Simulation summary

Compound; Symmetry; System; Functional; Remark; Result; experimental value
MgAu3; Pm-3m; -; r2SCAN; doubtful; mean Fermi velocity 11.20 10⁵ m/s; -
PtAu; P-6m2; -; LDA; -; mean Fermi velocity 7.208 10⁵ m/s; -
L11 NiCu; R-3m; -; vdW-DF-cx; -; mean Fermi velocity 3.517 10⁵ m/s; -
Ag2CuAl; P3m1; +1.6% [11-20] uniaxial strain; SCAN; doubtful; mean Fermi velocity 9.542 10⁵ m/s; -
YGa3; Pm-3m; -; r2SCAN; doubtful; mean Fermi velocity 8.064 10⁵ m/s; -
CuCl2; P4/mmm; -; PBE+D3(BJ); -; "mean Fermi velocity 4.181 10⁵ m/s; elastic constant C11 143.2 GPa; elastic constant C12 48.10 GPa; elastic constant C13 -1.49 GPa; elastic constant C33 17.10 GPa; elastic constant C44 -2.86 GPa"; -
ScBN2; P4/mmm; -; PBE; -; "mean Fermi velocity 4.568 10⁵ m/s; shear modulus (Hill average) 122.4 GPa; Young's modulus (Hill average) 305.0 GPa; elastic constant C11 431.7 GPa; elastic constant C12 41.89 GPa; elastic constant C13 132.2 GPa"; -
SrCuOS; Pmmm; fixed CaCuOS cell; PBE; -; mean Fermi velocity 5.660 10⁵ m/s; -
TiWN2; P-6m2; +1% biaxial strain in the (0001) plane; r2SCAN; -; mean Fermi velocity 2.615 10⁵ m/s; -
PtCrO2; R-3m; -; PBEsol; not the ground state; "mean Fermi velocity 5.874 10⁵ m/s; largest spin moment on one atom 2.673 μB"; -
full-Heusler Co2FeAl; -; -; PBEsol; -; "mean Fermi velocity 5.891 10⁵ m/s; largest spin moment on one atom 2.683 μB; Drude plasma energy (mean over directions) 5.319 eV; resistivity times mean free path, ρλ (mean over directions) 12.29 10⁻¹⁶ Ω m²"; CoFe0.5Al0.5 (Pm-3m): ordered moment = 2.68 μB (film, 10 nm, for Fe, 300 K, XMCD sum rules)
ordered Hf0.5Zr0.5N; P-6m2; +2.4% [0001] uniaxial strain; vdW-DF-C09; doubtful; mean Fermi velocity 5.696 10⁵ m/s; -
zirconium ditelluride; P-3m1; -; PBE; doubtful; mean Fermi velocity 5.308 10⁵ m/s; -
CuSnO2; P4mm; -; LDA (VWN); -; mean Fermi velocity 3.492 10⁵ m/s; -
PbTiCSn; P3m1; -; SCAN; doubtful; mean Fermi velocity 2.852 10⁵ m/s; -
Heusler MnFe2Al; Fm-3m; -; PBEsol; not the ground state; "mean Fermi velocity 1.183 10⁵ m/s; shear modulus (Hill average) 140.7 GPa; Young's modulus (Hill average) 348.7 GPa; elastic constant C11 350.9 GPa; elastic constant C12 158.6 GPa; elastic constant C44 181.6 GPa"; -
NiTi2; Fm-3m; -; PBEsol; doubtful; mean Fermi velocity 2.029 10⁵ m/s; -
In2NSb; P-4m2; -; PW91; -; mean Fermi velocity 5.251 10⁵ m/s; -
Heusler Co2FeGe; Fm-3m; -; PW91; -; "mean Fermi velocity 2.720 10⁵ m/s; largest spin moment on one atom 2.838 μB"; -
Ni3Au; Pm-3m; -; revPBE; doubtful; mean Fermi velocity 1.861 10⁵ m/s; -
L12 TiPt3; Pm-3m; -0.5% biaxial strain in the (110) plane; PBEsol; -; "mean Fermi velocity 2.772 10⁵ m/s; energy relative to the unstrained cell 1.205 meV/atom; mean in-plane stress, positive in tension -2.491 GPa"; -
GaBNSb; Pmm2; -; revPBE; doubtful; mean Fermi velocity 8.058 10⁵ m/s; -
InSn; P63/mmc; -; PBEsol; doubtful; "mean Fermi velocity 10.72 10⁵ m/s; energy relative to the C222 structure 66.65 meV/atom"; -
LaBi3; Pm-3m; -; r2SCAN+D3(BJ); doubtful; mean Fermi velocity 8.717 10⁵ m/s; -
L12 Fe3Ni; -; -; PBE; doubtful; mean Fermi velocity 2.597 10⁵ m/s; -
AuNiPdSn; P3m1; -; LAK; -; mean Fermi velocity 4.548 10⁵ m/s; -
dhcp Al; P63/mmc; -; LDA; doubtful; mean Fermi velocity 12.99 10⁵ m/s; -
NiGaZn2; P4/mmm; -; PW91; doubtful; mean Fermi velocity 6.860 10⁵ m/s; -
L12 Pt3Zn; Pm-3m; +3% [001] uniaxial strain; PBE; doubtful; mean Fermi velocity 4.073 10⁵ m/s; -
HfN; P63/mmc; -; PW91; doubtful; mean Fermi velocity 4.998 10⁵ m/s; -
HfWSbP; Imm2; -; PBEsol; -; mean Fermi velocity 4.268 10⁵ m/s; -
Ta2CuAl; Pmmm; -; revPBE; doubtful; mean Fermi velocity 3.742 10⁵ m/s; -